compound & symmetry & method & remark & result & expt. \\
\hline
monoclinic chromium monosulfide & - & r2SCAN & - & spin polarisation of a current along its best direction 0.0 %; largest altermagnetic splitting 0.00 eV; mean altermagnetic splitting 0.000 eV; lead of the best altermagnetic order over the best other -114.5 meV per magnetic atom & - \\
KB2F7 & #113 & PBE & - & density 2.15 g/cm³; energy above competing phases 17 meV/atom; cohesive energy 5.07 eV/atom & - \\
In2BeS4 & #227 & r²SCANh & - & calculated least direct gap 2.35 eV; density 4.41 g/cm³; energy above competing phases 90 meV/atom & - \\
HfCu3LiS4 & #160 & r²SCAN+rVV10 & - & volume 16.5 Å³ per atom & - \\
ZnBe3Se4 & I-42m & r²SCAN+rVV10 & - & net magnetic moment 0.00 μB per atom & - \\
TaBaKSe4 & #11 & PBE & - & net magnetic moment 0.00 μB per atom & - \\
InZnSbTe & #31 & r²SCAN+rVV10 & - & density 5.68 g/cm³; energy above competing phases 28 meV/atom; cohesive energy 2.75 eV/atom & - \\
BiPoF & #164 & r²SCAN+rVV10 & - & formation energy -1.14 eV per atom & - \\
NiLa2CaO6 & #36 & r²SCAN+U & - & largest atomic moment 1.88 μB; magnetisation 0.31 T; size of the spin polarisation at Fermi level 100 %; lead of parallel spins over the best other order 8 meV per magnetic atom & - \\
manganous phosphate (Mn3(PO4)2) & #166 & r²SCAN+U & - & calculated least direct gap 3.39 eV & - \\
GaCoFe8 & #83 & r2SCAN & - & largest atomic moment 2.82 μB; magnetisation 2.24 T; size of the spin polarisation at Fermi level 28 %; lead of parallel spins over the best other order 156 meV per magnetic atom & - \\
Na2TiWO4 & Pmma & HSE06 & - & calculated band gap 1.88 eV & - \\
W2HI2Br3 & Ama2 & r²SCAN+U+rVV10 & - & density 5.86 g/cm³; energy above competing phases 84 meV/atom & - \\
TiCrCs2Cl6 & #12 & r²SCAN+U+rVV10 & the magnetic order is undecided & net magnetic moment 0.00 μB per atom & - \\
IrSn2TlS6 & #193 & PBE & - & formation energy -0.51 eV per atom & - \\
PdZnCsF5 & #74 & r²SCAN+rVV10 & - & net magnetic moment 0.00 μB per atom & - \\
Heusler GaTaRu2 & - & r2SCAN & - & volume 14.5 Å³ per atom & - \\
ZnTmCsSe3 & #63 & r2SCAN & 4f levels left out & calculated band gap 2.69 eV & - \\
wolframite-type iron(II) molybdate & #13 & r2SCAN & - & volume 10.7 Å³ per atom & - \\
SnHgK2Se4 & #121 & HSE06 & - & volume 29.6 Å³ per atom & volume 28.27 Å³/atom (diffraction) \\
iron diantimonide (FeSb2) & #58 & r²SCAN+rVV10 & - & density 8.04 g/cm³; energy above competing phases 58 meV/atom; cohesive energy 3.45 eV/atom; states at Fermi level 0.38 per eV per atom & density 8.154 g/cm³ (loellingite, 298 K) \\
Cu2SiS3 & #36 & r2SCAN & - & density 3.99 g/cm³; energy above competing phases 8 meV/atom; cohesive energy 4.10 eV/atom & density 3.81 g/cm³ (high-temperature form) \\
CaAlCH & P3m1 & HSE06 & - & volume 12.8 Å³ per atom & - \\
MnAl2TiO6 & R3 & r²SCAN+U & - & density 4.37 g/cm³; energy above competing phases 64 meV/atom & - \\